First-principles data

Task: estimate the PET-OMAD-S (machine-learned potential) result for Al$_{9}$Nb$_{2}$Ti (space group C2/m).
Answer: volume per atom 15.6 Å³ per atom

Q: What does r2SCAN+D3(BJ) give for ordered Na$_{0.5}$Li$_{0.5}$Si$_{2}$N$_{3}$ (space group Cm)?
A: The ΔE$_{f}$ is -1.37 eV/atom.

Task: estimate the PBEsol+D3(BJ) result for a CuPt-type In$_{0.5}$Ga$_{0.5}$P(11$\bar{2}$0) slab (thickness t = 4.0 Å).
Answer: calculated electronic band gap 1.80 eV
As measured, bulk In0.5Ga0.5P (CuPt-ordered, R3m) has a band gap of 1.8 eV (298 K, spontaneously ordered sample, approximate value).

Task: estimate the DFT-PBE result for a beta-NiH(001) slab (thickness t = 11.2 Å).
Answer: film thickness t from the outermost nuclear positions 9.637 Å and minimum interatomic distance 1.768 Å

Task: estimate the r2SCAN+D3(BJ) result for Sb substituting for Te in PtTe (space group R-3m) (1 in 14) (remark: doubtful).
Answer: substitution energy E$_{sub}$ 0.15 eV

Task: estimate the PW91 result for a RuMoN$_{2}$(11$\bar{2}$0) slab (space group P6$_{3}$/mmc) (thickness t = 5.8 Å).
Answer: electronic density of states near the Fermi level (within about 0.2 eV) 0.628 states/eV per atom

Task: estimate the DFT (LDA) result for a body-centered cubic Nb(110) slab (thickness t = 14.0 Å).
Answer: vacuum work function 4.75 eV
When the (110) surface of Nb (Im-3m) is measured, the work function is 4.96 eV (single crystal, (110) face, Kelvin probe force spectroscopy).

Q: What does DFT-PBE give for Sn7C (space group P-43m)?
A: The volume per atom is 30.8 Å³ per atom.

Q: What does optB88-vdW give for a thortveitite-type In$_{2}$Ge$_{2}$O$_{7}$(110) slab (space group C2/m) (thickness t = 5.3 Å) (remark: doubtful: it includes the strain energy of another functional's geometry)?
A: The specific surface energy is 1.09 J/m^2.

Task: estimate the DFT (LDA) result for a two-dimensional (2D) nanosheet of Ge$_{2}$SbBiS$_{5}$ (space group P3m1) (layer count 2).
Answer: calculated smallest direct gap 0.507 eV

Q: What does DFT-PBEsol give for N on the O site (next to 2 Hf) in ordered Hf$_{0.5}$Zr$_{0.5}$O$_{2}$ (space group P$\bar{4}$m2) (-1% equibiaxial strain parallel to (001), N doping level 6.25%)?
A: The total spin magnetic moment of the cell is 1 Bohr magnetons and the largest single-site spin moment (m$_{max}$) is 0.484 Bohr magnetons.

Task: estimate the r2SCAN+rVV10 result for a neutral missing S atom (site 3 of 7) in ordered HfPtS$_{3.5}$Se$_{0.5}$ (space group P1) (24-atom cell, chemical potentials of the pure elements) (remark: doubtful: it includes the strain energy of another functional's geometry).
Answer: defect formation enthalpy ΔH$_{f}$ 2.02 eV